Calculated properties

Compound; Symmetry; Theory; Remark; Compression modulus [GPa]; measured
Ru; Fm-3m; GFN1-xTB (tight binding); -; 215; Ru (hcp, P63/mmc): bulk modulus = 327 GPa
TiMoAl6; C2/m; PET-OMat-S (machine-learned potential); -; 121; -
NiSn2Zn; P-3m1; DFT (PBEsol); -; 88; -
ordered MnS0.5Se0.5; C222; SevenNet-l3i5 (machine-learned potential); doubtful; 63; -
GaAs; P63/mmc; GFN1-xTB (tight binding); -; 65; GaAs (F-43m): bulk modulus = 76.9 GPa
wurtzite Si0.5Ge0.5; -; DFT (PBEsol); -; 81; -
D022 Al3Ti; -; r2SCAN meta-GGA; -; 115; bulk modulus = 105.6 GPa (tI8, polycrystal, average of single-crystal constants)
AlGa2O6Sc; R3; MACE-MPA-0 (machine-learned potential); -; 191; -
Sc; P6/mmm; MACE-MPA-0 (machine-learned potential); -; 49; Sc (P63/mmc): bulk modulus = 56.6 GPa (CRC Handbook value)
AlAs2Sc; P3m1; DFT-LDA; -; 66; -
Al3As4In5P4; Cm; DFT (PBEsol); -; 67; -
CoAuGa3; P3m1; MACE-MPA-0 (machine-learned potential); -; 112; -